When monoclinic Ga2S3 (space group Cc, #9) (+3.38% shear deformation between [001] and [010]) is calculated with optB86b-vdW, the calculated energy gap is 1.79 eV. In the lab, unstrained Ga2S3 (monoclinic, Cc) shows a band gap of 3.05 eV (single crystal, 300 K, thermoreflectance).

When AlInP2 (space group P-4m2, #115) (external pressure of 2 GPa) is calculated with r2SCAN meta-GGA, the calculated energy gap is 1.87 eV. In the lab, Al0.5In0.5P (alloy, F-43m) shows a smallest direct gap of 2.61 eV (film, 6e+17 carriers per cm³, p-type cladding layer in laser structure, photoreflectance).